First-principles data

Compound & Symmetry & Case & measured & Functional & Remark & Result \\
\hline
trigonal MgCdHg$_{2}$Se$_{4}$ & P3m1, #156 & under biaxial strain of -1% in the (0001) plane & - & DFT-r2SCAN & - & volume 28.3 Å^3/atom \\
hexagonal Ba$_{3}$As$_{2}$Bi & P$\bar{6}$2m, #189 & - & - & DFT-r2SCAN & - & volume 39.6 Å^3/atom \\
orthorhombic Au$_{4}$AgGa & Cmmm, #65 & - & - & PET-MAD-S 1.6 (machine-learned potential) & - & volume 17.4 Å^3/atom \\
rhombohedral In$_{2}$MoWN$_{6}$ & R3, #146 & - & - & DFT-PBEsol & - & harmonic mean of the directional hole effective masses 0.920 m₀; Voigt–Reuss–Hill shear modulus 67.51 GPa; Hill-averaged Young's modulus 179.5 GPa; single-crystal elastic constant C11 339.1 GPa; single-crystal elastic constant C12 153.8 GPa \\
K2NiF4-type Ca2SiO4 & I4/mmm & at 16 GPa & Ca2SiO4 (P21/c) at ambient pressure: volume = 14.02 Å³/atom (298 K, diffraction) & DFT-r2SCAN & - & volume 9.8 Å^3/atom \\
tetragonal ScCr$_{2}$Ge$_{2}$ & I4/mmm, #139 & - & - & PBEsol+DMFT & - & largest local d moment surviving at long times in the paramagnet 2.798 μB; largest instantaneous d-shell moment m$_{inst}$ 3.270 μB \\
Zn5SeTe4 & Cm & - & - & CHGNet 0.3.0 (machine-learned potential) & - & volume 28.4 Å^3/atom \\
tetragonal Cr$_{2}$Ru$_{3}$Al & P4/mmm, #123 & - & - & WC & - & formation enthalpy -0.13 eV per atom \\
Si4GeSn3 & P3m1 & - & - & r2SCAN+D3(BJ) & - & near-Fermi-level density of states (DOS, window half-width ≈ 0.2 eV) 0.017 states/eV per atom \\
cubic LaCu$_{3}$O$_{4}$ & Pm$\bar{3}$n, #223 & at 12 GPa & - & r2SCAN+D3(BJ)-ATM & - & near-Fermi-level density of states (DOS, window half-width ≈ 0.4 eV) 0.383 states/eV per atom \\
SrPbZr3O8 & Cm & - & - & DFT-PBEsol & doubtful & harmonic mean of the directional hole effective masses 1.348 m₀ \\
MnTiF6 & Fm-3m & -1.5% biaxial strain in the (111) plane, other dimensions held & - & DFT-PBEsol & doubtful & m$_{e}$* 2.37 m₀ \\